GeSi7 (P3m1); DFT (r2SCAN); computed band gap: 0.57 eV
tetragonal BaBe2P2 (I4/mmm); r2SCANh; computed smallest direct gap: 1.056 eV
orthorhombic CuGe2P3 (Imm2); AM05; formation energy from the elements: -0.05 eV per atom
PdIn (Pm-3m), -1.6% uniaxial strain along [110]; DFT (r2SCAN); mass per unit volume: 10.58 g/cm3; average nearest-neighbor distance: 2.808 Å; shortest In nearest-neighbour distance: 2.808 Å; longest In–X distance (X = first-shell neighbor): 2.843 Å; ⟨ε⊥⟩: 0.619 %
LiNaHgF6 (P312); DFT (r2SCAN) (remark: without LO-TO splitting); highest-frequency Γ mode without LO–TO splitting: 425 cm-1
In2GaN3 (P3m1); DFT (r2SCAN); computed band gap: 0.25 eV
rhombohedral InSn2Sb (R3m); DFT (PBEsol); in-plane ρλ product: 12.33 10⁻¹⁶ Ω m²; ρ × λ parallel to the c axis: 8.166 10⁻¹⁶ Ω m²
CsLiMnTe2 (I-4m2), +1.6% biaxial strain in the (001) plane; DFT (PBEsol) (remark: not the ground state); volume per atom: 31.5 Å³ per atom
monoclinic bismuth tetratitanate (C2/m), -2% (001) biaxial strain; DFT (r2SCAN); strain energy: 8.836 meV atom⁻¹; average in-plane stress (σxx + σyy)/2 (tensile > 0): -5.872 GPa
hexagonal lithium monoboride (P63/mmc), in the IrB lattice; HSEsol (remark: without LO-TO splitting); highest-frequency Γ mode without LO–TO splitting: 618 cm-1
A15 trichromium silicide, -3.6% (001) biaxial strain; hybrid DFT (HSE06); computed band gap: 0.00 eV [lab value: unstrained Cr3Si (A15, Pm-3n): band gap = 0 eV (metallic, no gap)]
trigonal ScGeTe3 (P-31m); DFT (LDA); volume per atom: 29.2 Å³ per atom
monoclinic Na2Hf2O5 (C2/m), +1.5% [100] uniaxial strain; PET-OMat-S (machine-learned potential); volume per atom: 17.2 Å³ per atom
RbBaCO3F (P-6m2); DFT (PBEsol); lowest zone-centre optic mode frequency (negative when imaginary): 21.94 cm-1; ⟨ε∞⟩: 2.449; long-wavelength refractive index n∞ averaged over polarisation directions: 1.565; optical anisotropy Δn (ne − no): -0.116
Ti2Nb2CN3 (Imm2); DFT (PBEsol); lowest zone-centre optic mode frequency (negative when imaginary): 185.5 cm-1; total EPC strength λ: 0.935; electron MFP at 300 K: 3.135 nm
Zr3B4 (Immm); r2SCAN-L; mean density of states in a window of roughly ±0.4 eV centred on EF: 0.442 states/eV per atom
orthorhombic Ga3Al2N5 (Imm2); WC; computed band gap: 2.66 eV [lab value: Al0.4Ga0.6N (alloy, wurtzite, P63mc): band gap = 4.22 eV (film, 295 K, optical transmission)]
alpha-BaZrP2O8 (C2/m); DFT (PBEsol); lowest zone-centre optic mode frequency (negative when imaginary): 23.04 cm-1
orthorhombic Ge2N2O (Cmc21), +1% [010] uniaxial strain; DFT (r2SCAN); lattice parameter along the a axis: 9.308 Å; lattice constant b: 5.832 Å; c: 5.121 Å; mass per unit volume: 4.522 g/cm3; average nearest-neighbor distance: 1.784 Å; shortest N nearest-neighbour distance: 1.822 Å [lab value: Ge2N2O (Cmc21): a = 9.312, b = 5.755, c = 5.105 Å (time-of-flight neutron diffraction, on the paper's own axes)]
cubic Al4PN3 (P-43m); DFT (LDA); volume per atom: 12.3 Å³ per atom
MgZnS2 (P3m1), +2% uniaxial strain along [1-100]; DFT (PBEsol); strain energy: 1.764 meV atom⁻¹; uniaxial stress (tension positive): 1.371 GPa
triclinic ZnInGaTe2S2 (P1); DD-r2SCANH; computed band gap: 2.26 eV
TiTe2 (Pbcn); MACE-MPA-0 (machine-learned potential); formation energy from the elements: -0.61 eV per atom [lab value: TiTe2 (P-3m1): formation enthalpy = -50.9 kcal/mol, or -0.736 eV/atom]
trigonal Ba3PbSn2O9 (P-3m1); hybrid DFT (HSE06); volume per atom: 14.5 Å³ per atom
NbO (Pm-3m), +2% biaxial strain in the (110) plane; hybrid DFT (HSE06); lowest zone-centre optic mode frequency (negative when imaginary): 102.3 cm-1
cubic Rb2NaZnF6 (Fm-3m); DFT (r2SCAN) (remark: without LO-TO splitting); highest-frequency Γ mode without LO–TO splitting: 453 cm-1
monoclinic InGaY4N6 (Cm); DFT (PBEsol) (remark: doubtful); static dielectric constant: 22.3
trigonal GeSi2C3 (P3m1); DFT (r2SCAN) (remark: without LO-TO splitting); highest-frequency Γ mode without LO–TO splitting: 924 cm-1
tetragonal In2GaAl2N5 (I-4m2); DFT (r2SCAN); me*: 0.17 m0
rhombohedral NaLaIn2Cl6 (R3); DFT (r2SCAN); mass per unit volume: 3.160 g/cm3; average nearest-neighbor distance: 2.844 Å; lattice parameter along the a axis: 7.682 Å; c: 18.64 Å; average nearest-neighbor distance at the 4-coordinate Cl site: 3.010 Å
CdI2-type hafnium(IV) sulfide; r2SCAN+rVV10; computed band gap: 1.35 eV [lab value: band gap = 1.96 eV]
rhombohedral Cu3VS3Se (R3m), +0.75% [11-20] uniaxial strain; DFT (PBEsol); strain energy: 0.206 meV atom⁻¹; uniaxial stress (tension positive): 0.458 GPa